First-principles data

PBEsol gives KH2OCl3 (space group Pc) an average distance from Cl to its 2 nearest neighbors of 2.275 angstrom.
PBE predicts that TiSnS3Se (space group Ima2) has a unit-cell edge length a of 7.060 angstrom, a lattice parameter b of 10.64 angstrom and a c lattice constant of 7.448 angstrom.
PET-OMat-S (machine-learned potential) gives HfZrTiCN2 (space group Amm2) a formation energy per atom of -1.51 eV atom⁻¹.
PET-MAD-S 1.6 (machine-learned potential) gives Cl substituting for Se (site 1 of 4) in MoSeTe (space group Pm) (1 in 8) (remark: doubtful: it includes the strain energy of another functional's geometry) a substitution energy E_sub of -0.81 eV.
Experimentally, the (110) surface of GaSb (F-43m) has an ionisation energy of 4.91 eV ((110) face). LDA predicts that the (110) surface of zinc-blende GaSb (space group F-43m) (11.0 Å film) has an ionisation energy of 4.74 eV.
RPBE gives ferrous selenide (space group P4/nmm) (remark: doubtful) a calculated band gap Eg of 0.00 eV.
PBEsol predicts that neutral antisite Mg on the Ga sublattice (next to 2 Ga, 6 In, 2 Lu and 2 Mg) in Mg-Lu-In-Ga compound MgLuIn3Ga3 (space group P-4m2) (32-atom supercell) has a near-Fermi-level density of states (DOS, window half-width ≈ 0.4 eV) of 0.427 states/eV per atom.
PET-OMAD-S (machine-learned potential) gives neutral antisite Pt on the Se sublattice in a sheet of platinum(IV) selenide (Se-rich limit, 36-atom supercell) a defect formation enthalpy ΔHf of 3.53 eV.
PBE predicts that a neutral Sc vacancy (site 2 of 3) in Sc5InN6 (space group P2/m) (24-atom cell, from the pure elements) (remark: doubtful: it includes the strain energy of another functional's geometry) has a defect formation enthalpy ΔHf of 9.23 eV.
PBEsol gives a sheet of NbS2 (space group R-3m) (1 layer) a work function of 5.36 eV.
PBE predicts that Ga2Al2SiO8 (space group C2/m) has a minimum atomic pair distance r_min of 1.742 angstrom.
PBEsol gives the (001) face of HfZr2N3 (hafnium zirconium nitride) (space group I4/mmm) (film thickness 20.4 Å) a near-Fermi-level density of states (DOS, window half-width ≈ 0.2 eV) of 0.331 states/eV per atom.
Experimentally, AuSn (P63/mmc) has a volume of 22.35 Å³/atom (diffraction). PBEsol gives delta-AuSn (space group P63/mmc) a cell volume per atom of 22.5 Å3/atom.
r2SCAN+rVV10 predicts that the (110) face of Li-Mg-Ag compound LiMg2Ag (space group Fm-3m) (film thickness 7.1 Å) has a near-Fermi-level density of states (DOS, window half-width ≈ 0.2 eV) of 0.502 states/eV per atom.
PBEsol predicts that HfTiIr2Si4 (space group Pm) has a unit-cell edge length a of 4.686 angstrom, a lattice parameter b of 3.865 angstrom and a c lattice constant of 6.407 angstrom.
Measurements on SnS2 (berndtite, P-3m1) find a bulk modulus of 29 GPa (single crystal, isothermal, linear P-V fit to 5 GPa, static compression). PET-MAD-S 1.6 (machine-learned potential) gives SnS2 (space group Fd-3m) a bulk modulus B0 of 47 GPa.